- rhombohedral CaSb2SnO6 in R3: MACE-MPA-0 (machine-learned potential) elastic constant C44 10.71 GPa, Poisson's ratio (Hill average) 0.304, longitudinal speed of sound in a polycrystal 3.704 km/s, transverse speed of sound in a polycrystal 1.966 km/s, elastic Debye temperature 255.0 K
- orthorhombic Mg2PdGa3 in Pmm2: PET-OMat-S (machine-learned potential) (remark: without LO-TO splitting) top optical phonon 235 cm⁻¹
- WMoSiGe3 in Cm, -1% uniaxial strain along [100]: optB88-vdW computed band gap 0.00 eV
- orthorhombic PdAl in Pmmn, lattice parameters set to NiAl values: HSE06 hybrid DFT (remark: without LO-TO splitting) top optical phonon 434 cm⁻¹
- orthorhombic Sc2NiSb in Amm2: HSE06 hybrid DFT transverse speed of sound in a polycrystal 3.103 km/s, elastic Debye temperature 378.2 K
- tetragonal BaMn2Sb2 in I4/mmm: DFT (PBEsol) (remark: not the ground state) lattice constant a 4.432 Å, lattice constant c 12.58 Å, density 6.596 g/cm³, mean distance to the nearest neighbour 2.828 Å, shortest distance from Sb to its first shell of neighbours 2.644 Å, longest distance from Sb to its first shell of neighbours 2.644 Å [measured: a = 4.418, c = 14.4 Å (powder, Guinier X-ray diffraction)]
- NiAu in P4/nmm: PBEsol+SOC net moment 0.24 μB per atom
- Pb2MgS3 in P-3m1: r2SCAN meta-GGA mean electron mass 0.30 electron masses
- rhombohedral Ba2La4SO7 in R3m: DFT (PBEsol) bulk modulus 81 GPa
- triclinic NaSr2InI2Br4 in P1, at 1 GPa: r2SCAN meta-GGA static permittivity 8.4
- Ti2Pt2GeSi in R3m, -3% biaxial strain in the (0001) plane, other dimensions held: HSE06 hybrid DFT computed band gap 1.64 eV
- Cs2AgIrCl6 in P-3m1: DFT (PBEsol) mean electron mass 1.35 electron masses
- KAlS2 in I-42d: DFT (PBEsol) elastic constant C33 27.93 GPa, elastic constant C44 17.85 GPa, Poisson's ratio (Hill average) 0.345, longitudinal speed of sound in a polycrystal 4.682 km/s, transverse speed of sound in a polycrystal 2.275 km/s, elastic Debye temperature 261.6 K
- monoclinic PdAu4Sn in C2/m: r2SCAN meta-GGA (remark: without LO-TO splitting) top optical phonon 144 cm⁻¹
- cubic HfIn3N4 in Pm-3m: DFT-LDA volume 12.3 Å³ per atom
- cubic TiMoNbIr in F-43m: r2SCAN meta-GGA energy of formation -0.38 eV per atom
- γ-titanium aluminide, -2% axial strain in the [001] direction: BEEF-vdW lowest optical phonon at the zone centre (negative if imaginary) 274.5 cm⁻¹
- cubic Cu2C in Fm-3m: PET-OMat-S (machine-learned potential) longitudinal speed of sound in a polycrystal 6.120 km/s, transverse speed of sound in a polycrystal 3.185 km/s, elastic Debye temperature 488.6 K
- trigonal TlGeGaF6 in P3, lattice parameters set to TlSnGaF6 values: DSH computed band gap 7.62 eV
- cubic Fe2Ni in Fd-3m: EAM (force field) lowest optical phonon at the zone centre (negative if imaginary) -62.96 cm⁻¹
- trigonal CaAl2Ge2O8 in P-3: DFT (PBEsol) (remark: without LO-TO splitting) top optical phonon 1054 cm⁻¹
- tetragonal AgAlGeS4 in I-4: PET-OMAD-S (machine-learned potential) bulk modulus 39 GPa
- Zr2Sn2PtS10 in P-3m1, at 1 GPa: r2SCAN+D3(BJ) lowest optical phonon at the zone centre (negative if imaginary) 18.33 cm⁻¹
- SrV2O6 in C2/m: MACE-MPA-0 (machine-learned potential) bulk modulus 55 GPa